formula  space group  case  functional  remark  result  observed
V3NiB5  Cmcm  -  r2SCAN meta-GGA  -  r2SCAN resistivity of a square wire of width 8 nm at 300 K 25.9 uOhm cm  -
rhombohedral Pd3B2  R-3c  spin-orbit: if heavy  isotropic Eliashberg theory in r²SCAN  -  superconducting transition temperature from isotropic Eliashberg theory 0.0 K  -
SrSe2  I4/mcm  -  r²SCAN+rVV10  -  calculated bandgap energy 0.95 eV  -
orthorhombic barium orthotitanate  Pnma  temperature: 300  Boltzmann equation in the hybrid HSE06  -  average κL at 300 K (HSE06, BTE) 2.00 W/m·K; lowest directional lattice thermal conductivity at 300 K from the Boltzmann transport equation with HSE06 1.66 W/m·K; lattice thermal conductivity anisotropy ratio κ_max/κ_min at 300 K (BTE, HSE06) 1.33; mean fractional phonon linewidth ⟨Γ/ω⟩ at T = 300 K from HSE06 3.2 %; relative coherence contribution to the lattice thermal conductivity at 300 K (BTE, HSE06) 13.44 %  -
YAlO3  P63cm  -  r2SCAN meta-GGA  -  bulk modulus B 181 GPa  YAlO3 (Pnma): bulk modulus 204 GPa (room-temperature measured value quoted from Poirier)
tetragonal Cd2AsI  I-42d  temperature: 300  r²SCAN+rVV10  -  lattice thermal conductivity along [001] at 300 K obtained by solving the BTE with r2SCAN force constants 0.72 W/m·K  -
trigonal LaMgIO6  P312  temperature: 300  HSE06 hybrid DFT  -  BTE-calculated κ_latt in the direction of easiest heat flow at 300 K (DFT-HSE06) 6.77 W/m·K; isotopically pure mean κL at 300 K (HSE06, BTE) 6.69 W/m·K; fractional four-phonon scattering rate Γ4/Γ_tot of heat-carrying phonons at 300 K from the HSE06 Boltzmann transport equation (BTE) 3.7 %; mean free path above which phonons carry half of the heat at 300 K (Boltzmann transport, HSE06) 33.0 nm; HSE06 lattice thermal conductivity in the a direction at 300 K from the phonon BTE 6.77 W/m·K; bb component of the lattice thermal conductivity tensor at 300 K (BTE with HSE06 force constants) 6.77 W/m·K  -
orthorhombic PaNbO5  Pbcm  element: O  harmonic phonons in HSE06 (as a correction to r²SCAN's)  -  HSE06 frequency of the softest zone-centre optic mode (negative when imaginary) 51 1/cm; highest zone-centre mode wavenumber from HSE06 neglecting LO/TO splitting 869 1/cm; lowest phonon frequency at cell-doubling wavevectors (HSE06, negative if imaginary) 30 1/cm; frequency of the most unstable phonon mode in HSE06 (negative, or 0 if all modes are stable) 0 1/cm; HSE06 maximum phonon frequency ω_max 998 1/cm; HSE06 mean phonon frequency ⟨ω⟩ 345 1/cm  -
orthorhombic Mg2GeS4  Pnma  -  HSE06 hybrid DFT  -  calculated min. direct gap 3.61 eV  -
SnGe2O6  P321  (03-32) surface  r2SCAN meta-GGA  -  E_surf 1.55 J m-2  -
orthorhombic TlTiO(AsO4)  Pna2_1  -  r²SCAN+U  -  volume 14.9 Å^3/atom  -
orthorhombic MgGe  Pnma  -  r2SCAN meta-GGA  -  density 4.04 g cm⁻³; crystal binding energy relative to isolated atoms 2.93 eV/atom; D(EF) 0.198 per eV per atom  -
tetragonal CdCrTe2  I-42d  -  HSE06 hybrid DFT  -  calculated bandgap energy 0.00 eV  -
orthorhombic K5Sr2O2  Cmcm  -  r2SCAN meta-GGA  -  density 1.48 g cm⁻³; crystal binding energy relative to isolated atoms 2.77 eV/atom  -
monoclinic TlCu2TaTe4  C2  temperature: 300  Boltzmann equation in r²SCAN+rVV10  -  r2SCAN BTE lattice thermal conductivity at 300 K, averaged over x, y and z 0.28 W/m·K; κ_lat along the lowest-conductivity axis (T = 300 K, BTE, r²SCAN) 0.16 W/m·K; max-to-min anisotropy ratio of the phonon thermal conductivity at 300 K from r²SCAN BTE calculations 2.44; mean relative phonon linewidth at 300 K (BTE, r2SCAN) 4.67 %; coherence fraction κC/(κP + κC) at 300 K from r2SCAN BTE calculations 29.70 %  -
K2MnV2O7  P-421m  temperature: 300  Boltzmann equation in r²SCAN+rVV10  without scattering by spins  direction-averaged lattice thermal conductivity κL at 300 K from dispersion-corrected r2SCAN 0.92 W/m·K; κ_lat along the lowest-conductivity axis (T = 300 K, BTE, r²SCAN) 0.57 W/m·K; max-to-min anisotropy ratio of the phonon thermal conductivity at 300 K from r²SCAN BTE calculations 1.91  -
tetragonal Mg30CoTiO32  P4/mmm  -  Boltzmann equation in r²SCAN+U  -  mean relative phonon linewidth at 300 K (BTE, r2SCAN+U) 0.80 %  -
orthorhombic BaNbO2N  Pmc2_1  -  r²SCAN, of the electrons alone, at long wavelengths  -  birefringence magnitude 0.131; index of refraction 2.410  -
Sr2V3O9  Cc  -  r²SCAN+U  -  bulk modulus B 90 GPa  -
orthorhombic Gd2ZrO5  Cmcm  -  HSE06, on the structure from r²SCAN  -  high-frequency dielectric constant 3.54  -
cubic lithium antimonide  Fm-3m  -  r2SCAN meta-GGA  -  density 3.36 g cm⁻³; formation energy with respect to competing phases 11 meV atom⁻¹  density 3.29 g/cm³ (β)
tetragonal YBe2VN4  I-42m  -  HSE06 hybrid DFT  -  calculated min. direct gap 3.57 eV; calculated SOC-corrected band gap 3.35 eV  -
monoclinic Sc4SbSeI4  P2/m  -  r2SCAN meta-GGA  -  density 4.88 g cm⁻³; formation energy with respect to competing phases 9 meV atom⁻¹; crystal binding energy relative to isolated atoms 4.03 eV/atom; D(EF) 0.50 per eV per atom  -
tetragonal Cs2PbSi  I-42d  -  r2SCAN meta-GGA  -  bulk modulus B 13 GPa  -